Computed values

Compound, Symmetry, System, Functional, Remark, Result, measured
HgSnTeSe, -, "two-dimensional (2D) nanosheet, uniaxial strain of +1.5% in the sheet plane, transverse to the shortest primitive vector, no Poisson relaxation", PET-OMat-S (machine-learned potential), -, "E_strained − E_unstrained 1.420 meV atom⁻¹; in-plane uniaxial stress (+ tensile, − compressive) 0.680 N/m", -
ZnSnCd2O4, "P4mm, no. 99", -, GGA-PBE, -, average volume per atom 15.6 Å³ per atom, -
alpha-quartz SiO2, P3221, +1.5% uniaxial strain along [0001], r²SCAN, -, computed VBM–CBM gap 6.35 eV, "unstrained SiO2 (quartz, P3121): band gap 9.0 eV (approximate)"
h-BN, P63/mmc, -3% biaxial strain in the (0001) plane, GFN1-xTB (tight binding), -, average volume per atom 8.7 Å³ per atom, unstrained BN (P63/mmc): volume 9.04 Å³/atom (diffraction)
SrPbHf2O6, P4/mmm, -, GGA-PBEsol, doubtful, hole eff. mass (directional harmonic avg.) 1.473 m₀, -
Mg3PAs, Cmme, -1% biaxial strain in the (100) plane, GLLB-SC, -, computed E_g (direct) 1.805 eV, -
GaIn2BSb4, "Pm, no. 6", -, GGA-PBEsol, -, formation energy per atom 0.13 eV per atom, -
PtSn2S5Se, "P3m1, no. 156", "ε_[0001] = +1%, uniaxial", PBE+D3(BJ), -, effective mass of electrons 0.38 m₀, -
Al2GaIn3Sb6, "P-4m2, no. 115", -, r²SCAN, -, wavenumber of the lowest-lying optical phonon at the Brillouin zone centre (negative if imaginary) 34.43 1/cm, -
VTi3Si8, Amm2, on the lattice of HfTi3Si8, GGA-PBEsol, -, D(E) averaged from about 0.4 eV below to about 0.4 eV above E_F 0.447 states/eV per atom, -
TiMo2, I4/mmm, -, GGA-PBE, -, bulk modulus B_0 195 GPa, -
Mg3SSeTe, "P3m1, no. 156", "[11-20] axis strained by +1%, remaining dimensions unchanged", r²SCAN+rVV10, -, hole eff. mass (directional harmonic avg.) 0.518 m₀, -
ZnSnO3, R3m, +2.4% biaxial strain in the (0001) plane, PET-MAD-S 1.6+D3(BJ) (machine-learned potential), -, wavenumber of the lowest-lying optical phonon at the Brillouin zone centre (negative if imaginary) 127.8 1/cm, -
Nb2ZrPb3O9, "Pm, no. 6", -, GGA-PBEsol, -, average distance from the Nb site to its first coordination shell 2.024 angstrom, -
EuSr3Si8, "R32, no. 155", -, r²SCAN, -, net spin moment 0.58 Bohr magnetons per atom, -
aphthitalite (NaK3S2O8), -, ε_biax = +1.2% in the (10-10) plane, optB88-vdW, -, average volume per atom 14.7 Å³ per atom, unstrained NaK3S2O8 (P-3m1): volume 14.59 Å³/atom (diffraction)
GaAlCu2O4, "P-3m1, no. 164", -, MACE-MPA-0 (machine-learned potential), -, bulk modulus B_0 151 GPa, -
Ti2TaHfSi4, "Pmmm, no. 47", -, optB88-vdW, -, D(E) averaged from about 0.2 eV below to about 0.2 eV above E_F 0.542 states/eV per atom, -
Ni3CoGe4, "R3, no. 146", -, AM05, doubtful: it includes the strain energy of another functional's geometry, formation energy per atom -0.28 eV per atom, -
GeC, P3m1, -3% biaxial strain in the (0001) plane, GGA-PBEsol, -, effective mass of electrons 0.70 m₀, -
GaInNAs, "R3m, no. 160", ε_biax = +1.2% in the (0001) plane, GGA-PBE, -, out-of-plane strain normal to (0001) -0.960 %, -
theta-Al2O3, -, ε_biax = +4.5% in the (001) plane, GGA-PBE, -, longest O bond length in the first coordination shell 2.085 angstrom; out-of-plane strain normal to (001) -1.821 %, -
Ni6PtFe, "Pmm2, no. 25", -, PET-OMat-S (machine-learned potential), -, bulk modulus B_0 190 GPa, -
B3 AlP, -, ε_biax = +1.5% in the (001) plane, WC, -, computed VBM–CBM gap 1.34 eV, unstrained AlP (F-43m): band gap 2.45 eV (300 K)